Calculated properties

formula	symmetry	system	method	remark	result	measured
CeCuSi	No. 194	-	DFT (r2SCAN)	the magnetic order is undecided	magnetic moment 0.35 μB/atom	saturation moment per atom 0.4 μB (powder, 4.2 K, magnetization to 35 T extrapolated to zero field)
SrAgSi	No. 187	-	DFT (PBEsol)	-	formation energy -0.35 eV/atom	-
Ca3GeS4	No. 31	P_S	the study of a defect (r²SCAN, against HSE06's band edges, with one trapped carrier's self-interaction removed)	-	defect's formation energy in mid-gap, under the growth that favours it 0.99 eV	-
YMnBi2	No. 194	V_Mn[0], Mn-rich	DFT (r2SCAN)	-	formation energy 0.55 eV	-
orthorhombic silicon disulfide	-	(1 1 0) facet	DFT (r2SCAN)	-	surface energy 0.03 J/m2	-
CsPaSb2	No. 164	-	hybrid DFT (HSE06)	-	calculated least direct gap 1.61 eV; calculated band gap with spin-orbit coupling 1.12 eV	-
Hf2NbMo2C4H	C2/m	(010) surface	DFT (PBEsol)	-	work function 3.66 eV	-
Sr2YCu3O6	P4/mmm	-	DFT (r2SCAN)	-	bulk modulus 120 GPa	-
BiV3O9	No. 4	-	DFT (r2SCAN)	-	magnetic moment 0.00 μB/atom	-
BN	P-62c	-	r²SCAN+D4	-	volume 9.2 Å³/atom	BN (F-43m): volume 5.91 Å³/atom (diffraction)
HgGe20Sb3I3	No. 223	-	r²SCAN+rVV10	-	calculated least direct gap 1.15 eV	-
Gd7Cu16ZnO32	No. 1	-	r²SCAN+U	-	formation energy -1.73 eV/atom	-